compound & symmetry & functional & bulk modulus [GPa] & measured \\
\hline
YAu$_{3}$ & Cmcm & r2SCAN & 115 & - \\
Cs4K3Mg6F19 & I4/mmm & r2SCAN+rVV10 & 65 & - \\
ordered HfSn$_{0.5}$Si$_{0.5}$O$_{4}$ & I$\bar{4}$2m & r2SCAN & 233 & - \\
Mo$_{6}$ZnP & Pm$\bar{3}$ & r2SCAN & 253 & - \\
δ-WN & P-6m2 & r2SCAN & 402 & bulk modulus 383 GPa \\
ordered W$_{3}$Ge$_{0.5}$Si$_{0.5}$ & P4mm & r2SCAN & 277 & - \\
KCa3CeV3O13 & P-1 & r2SCAN+U & 80 & - \\
LaNiIn & P$\bar{6}$2m & r2SCAN & 77 & - \\
Ti$_{3}$Al$_{2}$Si$_{4}$ & Amm2 & r2SCAN & 130 & - \\
CaBe$_{8}$N$_{6}$ & R$\bar{3}$ & r2SCAN & 146 & - \\
CuP$_{3}$ & I$\bar{4}$2d & r2SCAN & 102 & - \\
YAl$_{7}$Cr$_{8}$Sb$_{8}$O$_{48}$ & Cmm2 & r2SCAN+U & 228 & - \\